monoclinic K6GeO4(SO4) (P2_1, No. 4) was studied in HSE06, where its V/N equals 17.8 Å^3/atom.
tetragonal HgCdSi2As4 (I-4, No. 82) was studied in r2SCAN, where its magnetization M equals 0.00 Bohr magnetons per atom.
Within HSE06 with spin-orbit coupling where it matters, over all directions, triclinic ordered Hf0.5Ti0.5S3 (P-1, No. 2) (carriers: electrons) is found to have an effective mass of electrons of 0.78 mₑ.
In experiments on Cu3TaS4 (P-43m), the band gap is 2.75 eV (powder, optical measurement). sulvanite-type copper tantalum sulfide was studied in r2SCAN, where its calculated electronic band gap equals 2.09 eV.
monoclinic Na3Ni2SbO6 (C2/m, No. 12) was studied in r²SCAN+U, where its shear modulus of elasticity equals 75 GPa and its Young's modulus equals 187 GPa.
Within r2SCAN, cubic Li16Cu5Al11 (F-43m, No. 216) is found to have a bulk elastic modulus of 55 GPa.
Nb2VO6 (P42/mnm) was studied in r²SCAN+U+rVV10, where its ΔHf equals -2.86 eV/atom.
ScSe (P63/mmc) was studied in r2SCAN, where its intrinsic resistivity at 300 K equals 67.1 μΩ-cm.
Within r2SCAN, tetragonal Ag2Sn2Ge3P6 (I-42m, No. 121) is found to have a V/N of 21.9 Å^3/atom.
Ti3B2N2 (R-3m) was studied in r2SCAN, where its volumetric mass density equals 5.05 g/cc, its energy relative to competing phases equals 35 meV/atom, its cohesive energy per atom equals 6.70 eV/atom and its electronic density of states at the Fermi level N(EF) equals 0.24 per eV per atom.
trigonal Fe5F18 (P-31m, No. 162) was studied in r²SCAN+U, where its bulk elastic modulus equals 29 GPa.
Within r²SCAN's bands fitted to HSE06's (with spin-orbit coupling), Li6SnGeSb6Te14 (R3) (temperature: 600, bands: hse06, carriers: electrons, doping: 19) is found to have an input bandgap (HSE06+SOC) of 0.79 eV.